Simulation summary

According to HSEsol, Pb3SrTa2O9 [P-3m1] has a calculated electronic band gap of 3.72 eV.
At the r2SCAN-L level, hexagonal NiS$_2$ [P6$_3$mc] (uniaxial [11$\bar{2}$0] strain of -3.6%) shows an electronic DOS in a window of about ±0.2 eV centered on the Fermi energy of 0.322 states/eV per atom.
According to rev-vdW-DF2, SiCl4 [I-43m] (at 1 GPa) has a calculated electronic band gap of 5.29 eV.
According to HSE12s, tetragonal CoMnSi$_2$Zr [I$\bar{4}$m2] has a magnetic moment of 0.97 μ_B/atom.
At the GGA-PBEsol level, NiCu5 [Cmmm] shows an average volume per atom of 11.1 Å^3/atom.
At the GGA-PBEsol level, tetragonal MnNa$_2$Se$_4$Si [P$\bar{4}$] ((100) biaxial strain, ε = +1%) shows a maximum local spin moment of 4.037 Bohr magnetons, an energy relative to the unstrained structure of 0.513 meV/atom and an average of the two in-plane principal stresses (tension taken as positive) of 0.414 GPa.
According to HSE, trigonal Sc$_2$Te [P$\bar{3}$m1] (remark: doubtful: it includes the strain energy of another functional's geometry) has an enthalpy of formation of -0.67 eV atom⁻¹.
At the optB88-vdW level, CaLu3Se4 [Cmmm] shows an average volume per atom of 23.0 Å^3/atom.
According to GGA-PBEsol, orthorhombic Co$_3$Ni$_2$Ru$_5$ [Amm2] (Amm2 site ordering, fraction of unlike pairs = 50%) has a magnetic moment of 0.18 μ_B/atom.
According to GGA-PBEsol, orthorhombic Co$_3$IrSi$_8$ [Cmmm] has an average volume per atom of 13.2 Å^3/atom.
Experimentally, O4PbW (I41/a) has a band gap of 4.7 eV (thermoluminescence and photocurrent). At the HSEsol level, scheelite-type O$_4$PbW shows a calculated electronic band gap of 4.44 eV.
At the r²SCAN level, Fe5Sn2Si [Cmmm] (+1.5% uniaxial strain along [010]) (remark: not the ground state; doubtful: it relaxed to a cell whose proportions differ from the given one's by over 8%) shows an average volume per atom of 14.3 Å^3/atom.
According to r²SCAN, rhombohedral CdMgSeTe [R3m] has a lowest ω$_{opt}$(Γ) (< 0 if imaginary) of 41.62 1/cm.
According to rMS-RPBEl, GaBN2 [P3m1] has a conduction-band effective mass of 0.34 m_e.
At the PBEsol0 level, rhombohedral Lu$_6$MoO$_{12}$ shows a c$_{33}$ of 303.9 GPa, a c$_{44}$ of 85.56 GPa, a Hill-averaged Poisson ratio of 0.308, an isotropic aggregate V$_P$ of 5.389 km/s, a transverse acoustic velocity v$_T$ in polycrystalline form of 2.840 km/s and an elastic Debye temperature θ$_D$ of 407.6 K.
At the HSE12 level, triclinic Ag$_2$Bi$_2$CuFr$_3$ [P$\bar{1}$] (P$\bar{1}$ site ordering, fraction of unlike pairs = 33%) (remark: doubtful: it includes the strain energy of another functional's geometry) shows an E − E(C2/m order, 67% unlike pairs) of -0.848 meV/atom.